| compound | space group | system | method | remark | result | observed |
|---|---|---|---|---|---|---|
| Ga6AlP3As4 | Imm2 | Ge-for-Ga substitution (Ge_Ga) (site 1 of 6), 1 of 12 replaced | hybrid DFT (HSE06) | - | theoretical widest gap near the Fermi level 1.175 eV; theoretical gap between filled and empty levels 0.000 eV | - |
| hafnium dioxide | Pca2_1 | W-for-Hf substitution (W_Hf), 1 of 8 replaced | hybrid DFT (HSE06) | doubtful | theoretical widest gap near the Fermi level 2.776 eV | HfO2 (phase not stated): band gap 5.6 eV (approximate, gate dielectric) |
| GaAl2P3 | P2_1 | Hg-for-Ga substitution (Hg_Ga), 1 of 4 replaced | hybrid DFT (HSE06) | - | theoretical widest gap near the Fermi level 1.870 eV; theoretical gap between filled and empty levels 0.000 eV | - |
| AgTlSn2Cl6 | P1 | - | DD-r2SCANH | - | theoretical widest gap near the Fermi level 4.275 eV; theoretical gap between filled and empty levels 4.275 eV | - |
| Sc3PdAg3O8 | C2/m | Cu-for-Ag substitution (Cu_Ag) (site 2 of 2), 1 of 6 replaced | LC-ωPBE | - | theoretical widest gap near the Fermi level 7.265 eV; theoretical gap between filled and empty levels 7.265 eV | - |
| ordered In0.5Ga0.5Te | - | two-dimensional crystal | vdW-DF-cx | - | theoretical widest gap near the Fermi level 1.340 eV; theoretical gap between filled and empty levels 1.340 eV | - |
| BaAg2Te2 | Pnma | - | sX-LDA | - | theoretical widest gap near the Fermi level 1.298 eV; theoretical gap between filled and empty levels 1.298 eV | - |
| InGaAl2N4 | Amm2 | O substituting for N (next to 2 Al and 2 Ga), 1 in 32 | DFT (LDA) | - | theoretical widest gap near the Fermi level 1.675 eV; theoretical gap between filled and empty levels 0.000 eV | - |
| spinel cadmium indium selenide | - | neutral vacancy on the Cd sublattice (V_Cd), periodic cell with 28 atoms | DFT (r2SCAN) | - | theoretical widest gap near the Fermi level 0.972 eV; theoretical gap between filled and empty levels 0.000 eV | undoped CdIn2Se4 (α, P-42m): band gap 1.61 eV (83 K, indirect, photoconductivity) |
| c-indium sesquioxide | - | Te-for-In substitution (Te_In) (site 1 of 2), 1 of 16 replaced | DFT (r2SCAN) | - | theoretical widest gap near the Fermi level 1.279 eV; theoretical gap between filled and empty levels 0.000 eV | undoped In2O3 (Ia-3): band gap 2.62 eV (single crystal, indirect forbidden, optical absorption) |
| Be2ZnTe3 | Cc | - | B1WC | - | theoretical widest gap near the Fermi level 2.746 eV; theoretical gap between filled and empty levels 2.746 eV | - |
| TlTaF6 | R-3 | Cd substituting for Tl, 1 in 4 | hybrid DFT (HSE06) | - | theoretical widest gap near the Fermi level 3.125 eV; theoretical gap between filled and empty levels 1.176 eV; net spin moment of the cell 1 μB; largest spin moment on one atom 0.440 μB | - |
| La2Zn2AsSbO2 | P4mm | - | OFR2 | - | theoretical widest gap near the Fermi level 0.276 eV; theoretical gap between filled and empty levels 0.276 eV | - |
| ordered In0.4Ga0.6Sb | F222 | Hg-for-Ga substitution (Hg_Ga) (site 2 of 2), 1 of 9 replaced | hybrid DFT (HSE06) | - | theoretical widest gap near the Fermi level 0.289 eV; theoretical gap between filled and empty levels 0.000 eV | undoped In0.4Ga0.6Sb (alloy, F-43m): band gap 0.4 eV (polycrystal, 300 K, electrical and optical) |
| Cs2PdSeTe | Cm | As-for-Te substitution (As_Te), 1 of 7 replaced | vdW-DF2 | doubtful | theoretical widest gap near the Fermi level 0.550 eV | - |
| RbGaSbH | P3m1 | neutral antisite Ga on the Sb sublattice (Ga_Sb), periodic cell with 36 atoms | M05-2X | - | theoretical widest gap near the Fermi level 3.168 eV; theoretical gap between filled and empty levels 3.168 eV | - |
| lead tetroxide | Pbam | Ca-for-Pb substitution (Ca_Pb) (site 2 of 2), 1 of 12 replaced | HISS | - | theoretical widest gap near the Fermi level 2.632 eV; theoretical gap between filled and empty levels 2.632 eV | undoped Pb3O4 (P42/mbc): band gap 2.1 eV (powder, optical) |
| Ga4Al3As7 | C2 | - | hybrid DFT (HSE06) | - | theoretical widest gap near the Fermi level 2.065 eV; theoretical gap between filled and empty levels 2.065 eV | - |
| ordered LiIn0.5Ga0.5Se2 | I-4 | neutral antisite Ga on the Li sublattice (Ga_Li) (site 1 of 2), periodic cell with 40 atoms | hybrid DFT (HSE06) | - | theoretical widest gap near the Fermi level 1.658 eV; theoretical gap between filled and empty levels 1.239 eV | - |
| NbSeI3 | C2/c | As-for-Se substitution (As_Se), 1 of 8 replaced | r2SCAN+D3(BJ) | - | theoretical widest gap near the Fermi level 0.487 eV; theoretical gap between filled and empty levels 0.487 eV | - |
| ordered Sn0.25Ge0.125Si0.625 | Cmm2 | - | SCAN | - | theoretical widest gap near the Fermi level 0.381 eV; theoretical gap between filled and empty levels 0.381 eV | - |
| tysonite lanthanum trifluoride | P-3c1 | Br-for-F substitution (Br_F) (next to 8 F and 4 La), 1 of 18 replaced | PBEsol+D3(BJ) | - | theoretical widest gap near the Fermi level 4.677 eV; theoretical gap between filled and empty levels 4.677 eV | undoped LaF3 (P-3c1): optical gap 10.1 eV (295 K, synchrotron VUV absorption edge) |
| Na2PbMnBr6 | R3 | I-for-Br substitution (I_Br) (site 1 of 2), 1 of 18 replaced | DFT (LDA) | - | theoretical widest gap near the Fermi level 2.020 eV; theoretical gap between filled and empty levels 2.020 eV | - |
| Rb2Si2Se5 | C2/c | - | DFT-PBEsol | - | theoretical widest gap near the Fermi level 2.416 eV; theoretical gap between filled and empty levels 2.416 eV | - |
| Mg2Cd2Se3Te | Cm | neutral Cd interstitial, 32-atom cell | DFT (LDA) | doubtful | theoretical widest gap near the Fermi level 0.493 eV | - |
| In3GaSe4 | R3m | neutral Se vacancy (site 3 of 4), 32-atom cell | HSE06+D3(BJ) | - | theoretical widest gap near the Fermi level 0.811 eV; theoretical gap between filled and empty levels 0.811 eV | - |
| Sn3Ge3Si8 | R3m | - | GAM | - | theoretical widest gap near the Fermi level 0.220 eV; theoretical gap between filled and empty levels 0.220 eV | - |
| chalcopyrite silver indium ditelluride | - | Al-for-In substitution (Al_In), 25% Al substitution | hybrid DFT (HSE06) | - | theoretical widest gap near the Fermi level 1.214 eV; theoretical gap between filled and empty levels 1.214 eV | undoped AgInTe2 (I-42d): band gap 1.04 eV |
| Pb3Sn2SeTe4 | Cm | - | WC | - | theoretical widest gap near the Fermi level 0.322 eV; theoretical gap between filled and empty levels 0.322 eV | - |
| spinel cadmium indium oxide | - | Co-for-In substitution (Co_In), 12.5% Co substitution | evGW0@r2SCAN | - | theoretical widest gap near the Fermi level 1.152 eV; theoretical gap between filled and empty levels 1.152 eV | - |
| Ga7P2As4Sb | Cm | neutral antisite As on the Ga sublattice (As_Ga) (site 2 of 7), periodic cell with 42 atoms | HSEsol | - | theoretical widest gap near the Fermi level 0.377 eV; theoretical gap between filled and empty levels 0.377 eV | - |
| KInCl3 | R3 | Br-for-Cl substitution (Br_Cl) (site 2 of 2), 16.7% Br substitution | MGGAC | - | theoretical widest gap near the Fermi level 2.772 eV; theoretical gap between filled and empty levels 2.772 eV | - |